| formula | symmetry | expt. | theory | remark | volume [Å³ per atom] |
|---|---|---|---|---|---|
| vanadium pentafluoride | Cc, monoclinic | VF5 (Pnma): volume = 14.16 Å³/atom (diffraction) | rVV10 | doubtful: two programs disagree under rVV10 | 14.1 |
| HfTiOS | P-3m1, trigonal | - | PBEsol | - | 12.9 |
| CsRb3Ni2O4 | Amm2, orthorhombic | - | PBEsol | - | 23.0 |
| Pb5S2Se3 | R3m, rhombohedral | - | HSE06 | - | 37.1 |